compound  symmetry  case  functional  remark  result  expt.
GeS2  P21  -  r2SCAN+SOC  -  volume 25.3 Å³ per atom  GeS2 (I-42d): volume = 22.88 Å³/atom (diffraction)
Ti2CoIn  F-43m  -  DFT (LDA)  -  lowest optical phonon at the zone centre (negative if imaginary) 162.0 cm⁻¹  -
1T-HfSe2  P-3m1  -  rev-vdW-DF2  -  lowest optical phonon at the zone centre (negative if imaginary) 94.13 cm⁻¹; mean lattice thermal conductivity at 300 K 8.110 W/(m K); lattice thermal conductivity across the c axis at 300 K 10.93 W/(m K); mean lattice thermal conductivity at 300 K with a single isotope of each element 8.191 W/(m K)  -
AgLu3O6  P-1  -  HSE12  -  electron effective mass 1.41 electron masses  -
Cd4ZnBeSe6  Cm  -  MS0  -  computed smallest direct gap 1.517 eV  -
BaPbHgO2Br2  Cm  -  DFT (r2SCAN)  without LO-TO splitting  highest zone-center phonon 561 cm⁻¹  -
BiRh2Ti2As  P-4m2  -  DFT (r2SCAN)  doubtful  static dielectric constant 27.7  -
BSi2As  I-42d  -  PET-OMAD-S (machine-learned potential)  -  bulk modulus 106 GPa  -
Mo2RuNb2  I4/mmm  -  DFT-PBEsol  -  resistivity times mean free path, ρλ (along c) 12.53 10⁻¹⁶ Ω m²  -
MgCO3  P321  +1% uniaxial strain parallel to [0001]  DFT (r2SCAN)  -  lattice constant a 4.609 Å; lattice constant c 7.691 Å; density 2.969 g/cm³; mean distance to the nearest neighbour 1.453 Å; shortest distance from Mg to its first shell of neighbours 2.094 Å; longest distance from Mg to its first shell of neighbours 2.133 Å  unstrained MgCO3 (magnesite, R-3c): density = 3.04 g/cm³
AsTeCl  P63mc  -  DFT (LDA)  without LO-TO splitting  highest zone-center phonon 263 cm⁻¹  -
Cd5S4Te  I-4  -  PET-OMat-S+D3(BJ) (machine-learned potential)  -  formation energy -0.61 eV per atom  -
Al  R-3m  -  hybrid DFT (HSE06)  -  computed band gap 0.00 eV  Al (Fm-3m): band gap = 0 eV (a metal, no gap)
V2SSeTe2  R3m  same cell size and shape as Zr2SSeTe2  rVV10  -  magnetic moment 0.34 μB per atom  -
Ni2HfCa  P4/mmm  -  AM05  -  volume 17.4 Å³ per atom  -
In2ScYN4  Cmmm  -  DFT-PBEsol  -  bulk modulus 180 GPa  -
GaAlIn2P3As  Cm  -  r2SCAN+SOC  -  energy of mixing from In2Ga2P3As and In2Al2P3As in the Cmm2 structure 1.030 meV/atom  -
Ti2VSi2Ge  Cmmm  -  DFT (r2SCAN)  -  volume 14.3 Å³ per atom  -
Rh2CoY2Ge  C2/m  -  hybrid DFT (HSE06)  -  density of states within about 0.4 eV of the Fermi level 0.447 states/eV per atom; shear modulus (Hill average) 50.84 GPa; Young's modulus (Hill average) 136.1 GPa; highest zone-centre vibration of the computed cell 290.8 cm⁻¹; energy of mixing from Y2Rh3Ge and Y2Co3Ge in the R-3m structure -1.570 meV/atom; Poisson's ratio (Hill average) 0.339  -
Rb2LaScS4  P-3m1  -  DFT (r2SCAN)  -  electron effective mass 0.86 electron masses  -
HfCdF6  Fm-3m  pressurized to 16 GPa  rSCAN  -  volume 16.2 Å³ per atom  -
BaSr2NiO4  C2/c  -  SOGGA  -  formation energy -2.19 eV per atom  -
CdZnAg2Au4  I4/mmm  -  DFT-PBEsol  -  formation energy -0.12 eV per atom  -
Fe4TiHf  F-43m  -  r2SCAN+rVV10  doubtful  density of states within about 0.2 eV of the Fermi level 0.556 states/eV per atom; spin polarisation near the Fermi level -2.05 %; largest spin moment on one atom 2.470 μB  -